| formula | symmetry | system | method | average volume per atom [A^3/atom] | experimental value |
|---|---|---|---|---|---|
| InGaO3 | Cm | - | PBE | 12.5 | InGaO3 (P63/mmc): volume 11.42 Å³/atom (diffraction) |
| rock salt CSi | Fm$\bar{3}$m | - | PBE+D3 | 8.2 | CSi (R3m): volume 10.36 Å³/atom (diffraction) |
| NaMgF3 | Pnma | +2.25% biaxial strain in the (001) plane | r2SCAN | 11.4 | unstrained NaMgF3 (Pnma): volume 11.25 Å³/atom (250 K, diffraction) |
| GeNi$_2$Si$_3$Ti$_2$ | Pm | - | MACE-MPA-0 (machine-learned potential) | 13.9 | - |
| K2SeO | P63mc | -1.6% uniaxial strain along [0001] | PET-OMat-S (machine-learned potential) | 26.6 | - |
| rock salt SbSc | Fm$\bar{3}$m | - | LDA | 23.6 | volume 25.14 Å³/atom (diffraction) |
| NiPdSi$_2$ | Pmc2$_1$ | +1% uniaxial strain parallel to [001] | MACE-MPA-0 (machine-learned potential) | 13.4 | - |
| PtSbY | F$\bar{4}$3m | - | r²SCAN+SOC | 23.7 | volume 23.05 Å³/atom (diffraction) |
| Al$_2$B$_6$Ru | R$\bar{3}$m | R$\bar{3}$m chemical order, 58% hetero-pairs | PBE | 8.6 | - |
| NaNO3 | R3m | - | PBEsol | 12.1 | NaNO3 (R-3c): volume 12.48 Å³/atom (293 K, diffraction) |
| ilmenite CdSnO3 | R-3 | - | PBE | 13.8 | - |
| Al$_3$Ga$_2$ | C2/m | - | PET-MAD-S 1.6 (machine-learned potential) | 16.3 | - |
| ZrN | F-43m | - | PBEsol | 14.9 | ZrN (Fm-3m): volume 11.99 Å³/atom (diffraction) |
| tetragonal perovskite BaO$_3$Ti | - | under an applied pressure of 2 GPa | PBEsol | 12.5 | BaO3Ti (P4mm) at ambient pressure: volume 12.86 Å³/atom (diffraction) |
| HfO$_6$Sr$_2$Ti | I4/m | -1% uniaxial strain parallel to [110] | PBE | 13.0 | - |
| Mo$_3$N$_4$W | P2/m | - | PBEsol | 9.8 | - |
| rock salt CHf | Fm$\bar{3}$m | - | PBE | 12.3 | - |
| N$_2$W | Fd$\bar{3}$m | +3% uniaxial strain parallel to [001] | PBE | 26.4 | unstrained N2W (R-3m): volume 13.18 Å³/atom (diffraction) |
| IrRu5MoW | Amm2, no. 38 | - | PBEsol | 13.9 | - |
| Ge$_2$Sn | P3m1 | - | r2SCAN | 26.9 | - |
| CdFe$_2$O$_6$Sr$_3$ | C2/m | +0.8% equibiaxial strain in (100) | PBE | 14.7 | - |
| AuInO2 | P63/mmc | -1.2% uniaxial strain along [11-20] | PBEsol | 14.6 | - |
| Cu$_3$PTe$_4$ | I$\bar{4}$2m | -1% equibiaxial strain in (100) | PBEsol | 24.8 | - |
| AlRu$_8$W$_3$ | R3m | - | SevenNet-0 (machine-learned potential) | 15.3 | - |